DFT results

Q: What does PBEsol give for ZrTa6B4C5 [R-3m]?
A: The formation energy is -0.77 eV/atom.

Task: estimate the r2SCAN+D4 result for SbOCl3 [I-43m].
Answer: volume 23.5 Å³/atom

Q: What does r2SCAN give for ScRe3OsSi2 [P2/m]?
A: The density is 13.12 g/cm³, the cohesive energy is 6.71 eV/atom and the states at Fermi level is 0.433 per eV per atom.

Task: estimate the r2SCAN result for AlB2-type ThAl2.
Answer: volume 23.4 Å³/atom
When ThAl2 (P6/mmm) is measured, the volume is 23.13 Å³/atom (diffraction).

Task: estimate the r2SCAN result for PaCuAs2 [P4/nmm].
Answer: volume 18.8 Å³/atom

Task: estimate the r2SCAN+rVV10 result for CsFeF3 [C2/m].
Answer: formation energy -2.70 eV/atom

Q: What does r2SCAN+rVV10 give for CsNaS3 [Cmc21]?
A: The net magnetic moment is 0.00 μB/atom.

Task: estimate the HSE06 result for ordered Sn0.5Ge0.5Se [P21/m].
Answer: calculated band gap 1.15 eV

Q: What does PBE give for KLiSe [P4/nmm]?
A: The density is 2.78 g/cm³, the energy above competing phases is -35 meV/atom and the cohesive energy is 2.92 eV/atom.

Q: What does PBEsol+DMFT at 600 K give for Ca2NiTcO6 [P21/c] (double counting: following, kelvin: 600)?
A: The magnetic ions' share of the states at the poorer edge of that gap is 0.0 %.

Q: What does PBE give for Hf3Ir2Pt13Sn2 [P4/mmm]?
A: The density is 18.65 g/cm³, the energy above competing phases is 21 meV/atom, the cohesive energy is 6.37 eV/atom and the states at Fermi level is 0.38 per eV per atom.

Q: What does r2SCAN give for Cs2TlSbI6 [C2/m]?
A: The volume is 49.5 Å³/atom.

Q: What does r2SCAN give for LaMgCoIn4 [P4/mmm]?
A: The net magnetic moment is 0.00 μB/atom.

Q: What does r2SCAN give for Ca2Fe3As4 [Ibam]?
A: The calculated band gap is 0.00 eV.

Task: estimate the r2SCAN+D4 result for MoTeS [F-43m] (remark: the magnetic order is undecided).
Answer: largest atomic moment 0.11 μB, magnetisation 0.03 T, size of the spin polarisation at Fermi level 4 % and lead of parallel spins over the best other order 0.0 meV per magnetic atom

Q: What does PBE give for ordered Ba0.5Ca0.5 [Pm-3m]?
A: The density is 2.79 g/cm³, the energy above competing phases is 33 meV/atom, the cohesive energy is 1.86 eV/atom and the states at Fermi level is 1.83 per eV per atom.

Task: estimate the r2SCAN+U result for MnPd2F7 [P21].
Answer: formation energy -1.94 eV/atom

Q: What does r2SCAN give for Hf5Ni4Rh2As6 [Cm]?
A: The density is 9.82 g/cm³, the energy above competing phases is 54 meV/atom and the cohesive energy is 5.45 eV/atom.

Q: What does r2SCAN+rVV10 give for NaTlTeCl6 [P312]?
A: The net magnetic moment is 0.00 μB/atom.

Task: estimate the LDA result for GdNiC2 [Amm2].
Answer: largest atomic moment 6.84 μB, magnetisation 0.00 T, size of the spin polarisation at Fermi level 0.0 % and lead of parallel spins over the best other order -7 meV per magnetic atom

Task: estimate the r2SCAN+rVV10 result for NaPbBiCl6 [P-6].
Answer: volume 23.2 Å³/atom

Q: What does r2SCAN+U give for cubic strontium titanate?
A: The calculated band gap is 2.43 eV.
When it is measured, the band gap is 3.3 eV (perovskite).

Q: What does r2SCAN+U+rVV10 give for ZnNiO2 [P4/mmm]?
A: The density is 6.94 g/cm³ and the energy above competing phases is 41 meV/atom.

Task: estimate the PBE result for KNaS [Pnma].
Answer: formation energy -1.09 eV/atom